Computed values

Within r2SCAN+SOC, the Cd-Ir-Au-In compound Cd4IrAuIn2 (P-6m2) is found to have an energy of formation of -0.15 eV/atom.
Ti2TaSiGe5 (C2) was studied in SCAN+rVV10 (remark: doubtful: it includes the strain energy of another functional's geometry), where its energy of formation equals -0.45 eV/atom.
lithium niobium oxide (Li3NbO4) (C2/m) was studied in HSE (remark: doubtful: it includes the strain energy of another functional's geometry), where its energy of formation equals -2.49 eV/atom.
niobium hafnium platinum selenide (NbHfPt2Se8) (C2/m) was studied in rVV10, where its energy of formation equals -0.66 eV/atom.
Within r²SCAN, YAG (Y3Al5O12) (Ia-3d) is found to have an energy of formation of -3.58 eV/atom. Experiment gives it a formation enthalpy of -3.719 eV/atom (298 K, calorimetry).
Within GGA-PBEsol, Ca2Hf2Ni11Pd (I4/mmm) is found to have an energy of formation of -0.20 eV/atom.
Within HSE, lutetium zinc platinum oxide (Lu2ZnPtO6) (C2/m) is found to have an energy of formation of -2.25 eV/atom.
MgTlO6Br (P312) was studied in r²SCAN (remark: doubtful: two programs disagree under PBEsol), where its energy of formation equals -0.63 eV/atom.
Within SG4, ZnAl4As4S (R3m) is found to have an energy of formation of -0.43 eV/atom.
Within PET-OMAD-S (machine-learned potential), Ta2AuAg (Pmma) is found to have an energy of formation of 0.05 eV/atom.
Within HSE, magnesium manganese copper nitride (MgMnCu2N) (P4/mmm) (remark: doubtful: it includes the strain energy of another functional's geometry) is found to have an energy of formation of 0.11 eV/atom.
titanium molybdenum germanide (TiMoGe4) (F222) was studied in SCAN+rVV10 (remark: doubtful: it includes the strain energy of another functional's geometry), where its energy of formation equals -0.31 eV/atom.